First-principles data

At the SCAN level, ordered CoGe0.5Si0.5 (space group P2_1/m) shows a magnetic moment of 0.24 μ_B/atom.
At the DFT-PBE level, BaSrHf2O6 (space group P4/mmm) (+1.6% biaxial strain in the (110) plane) shows a calculated bandgap energy of 3.63 eV.
According to DFT-PBE, NaLiNb2O6 (space group R3) (-0.8% biaxial strain in the (0001) plane) has an average volume per atom of 12.2 Å³/atom.
According to DFT-PBEsol, Al3P2As (space group Imm2) (-2.25% uniaxial strain along [001]) has an energy difference ΔE with respect to the unstrained lattice of 2.583 meV atom⁻¹ and a stress along the uniaxial loading direction (positive for tension) of -1.661 GPa.
At the DFT (LDA) level, CoNiSnSi (space group P4mm) (-0.5% biaxial strain in the (001) plane) shows an average volume per atom of 13.2 Å³/atom.
At the HSE06@PBE level, calcium dioxide (space group I4/mmm) shows a calculated bandgap energy of 5.20 eV.
According to PET-OMat-S (machine-learned potential), Ba2F2ClI (space group P4mm) (-0.5% uniaxial strain along [110]) has an average volume per atom of 28.6 Å³/atom.
According to r2SCAN+D3(BJ)-ATM, WMo3S5Se3 (space group Cm) (+2.4% biaxial strain in the (100) plane) has a hole effective mass (harmonic mean over directions) of 0.646 mₑ.
According to AM05, rock-salt VO (space group Fm-3m) (-1.5% biaxial strain in the (110) plane) has a magnetic moment of 0.00 μ_B/atom.
At the DFT-PBEsol level, Zn4SnSiO8 (space group I-4) (-1.5% biaxial strain in the (110) plane, other dimensions held) shows a lowest optical phonon frequency at Γ (imaginary shown as negative) of 71.38 cm-1.
According to MACE-MPA-0 (machine-learned potential), RuPtNi2Ge4 (space group Pm) has a ΔEf of -0.34 eV/atom.
At the DFT-PBEsol level, dinickel germanide (space group P6_3/mmc) (at 10 GPa) shows an average volume per atom of 10.9 Å³/atom.
According to DFT-PBEsol, Zr2WVO8 (space group Cmmm) (-0.5% biaxial strain in the (001) plane) has an average volume per atom of 11.8 Å³/atom.
At the DFT-PBEsol level, ordered ZrS1.75Se0.25 (space group R3m) (remark: doubtful: it includes the strain energy of another functional's geometry) shows a ΔEf of -1.63 eV/atom.
According to DFT-PBEsol, Hf2ZrNbO8 (space group Amm2) has a unit cell dimension a of 3.556 Å, a cell parameter along the b axis of 7.112 Å, a cell length c of 10.21 Å, a density of 8.609 g/cm³, a mean NN distance of 2.051 Å and a shortest Nb–neighbor distance in the first coordination shell of 2.019 Å.
At the PET-OMAD-S (machine-learned potential) level, ordered Sn0.5Ge0.5 (space group C2/m) (+2.25% biaxial strain in the (001) plane) shows a lowest optical phonon frequency at Γ (imaginary shown as negative) of 39.49 cm-1.
According to LDA+U, titanium orthosilicate (space group F-43m) has a lowest optical phonon frequency at Γ (imaginary shown as negative) of -32.65 cm-1.
According to RPBE, TaW (space group P2/m) has a near-Fermi-level density of states (DOS, window half-width ≈ 0.2 eV) of 0.779 states/eV per atom.
According to DFT-PBEsol, Rb2PtC2 (space group P-3m1) (on the lattice of Cs2PtC2) (remark: without LO-TO splitting) has a highest phonon wavenumber at q = 0 (without LO–TO splitting) of 1775 cm-1. In experiments on unstrained Rb2PtC2 (P-3m1), the highest zone-centre phonon is 1833 cm⁻¹ (powder, Raman).
According to GW (G0W0 from PBE), cubic cadmium monosulfide (space group F-43m) (-1.5% biaxial strain in the (110) plane) has a calculated bandgap energy of 1.91 eV. Experiment gives unstrained CdS (sphalerite, F-43m) a band gap of 2.42 eV (298 K).
According to DFT-PBE, Ti3Pt2NiGe3 (space group I-4m2) (+2.4% biaxial strain in the (001) plane) has an energy difference ΔE with respect to the unstrained lattice of 10.07 meV atom⁻¹ and a mean biaxial stress (tension positive) of 4.231 GPa.
At the PBE+D3 level, LiAsSe2 (space group C2/m) (started as C2/m) shows a polycrystalline shear modulus in the Voigt-Reuss-Hill approximation of 19.21 GPa, a VRH Young's modulus of 46.80 GPa, a νH of 0.218, a longitudinal wave speed cL in a polycrystal of 3.369 km s⁻¹, a transverse sound velocity vt of the polycrystalline aggregate of 2.022 km s⁻¹ and a θD from elastic constants of 240.7 K.
According to PBE+D3(BJ), gray tin (elemental tin) has an empirically estimated Vickers hardness of 3.283 GPa, a longitudinal wave speed cL in a polycrystal of 3.474 km s⁻¹, a transverse sound velocity vt of the polycrystalline aggregate of 1.988 km s⁻¹ and a θD from elastic constants of 199.4 K. Measurements on it find a Debye temperature of 210 K (gray, calorimetric, low-temperature limit). Measurements on Sn (I41/amd) find a longitudinal speed of sound of 3320 m/s (298 K, rolled) and a transverse speed of sound of 1.67 km/s (293 K, isotropic solid). Measurements on Sn (phase not stated) find a microindentation hardness of 7.1 kgf/mm², or 0.0696 GPa (projected-area hardness from both Knoop diagonals, 0.98 N load, high-purity metal, Knoop indenter).
At the DFT-r2SCAN level, V4Ni4PbSi3 (space group P-43m) (remark: doubtful) shows a near-Fermi-level density of states (DOS, window half-width ≈ 0.4 eV) of 0.765 states/eV per atom, a DOS spin polarization near EF of 91.01 % and a maximum site-projected spin moment of 1.635 Bohr magnetons.